- 2H delafossite copper aluminum oxide: r2SCAN+U, at 300 K with vibrations r2SCAN+U volume at room temperature including vibrational effects 10.05 A^3/atom [measured: volume 9.99 Å³/atom (diffraction)]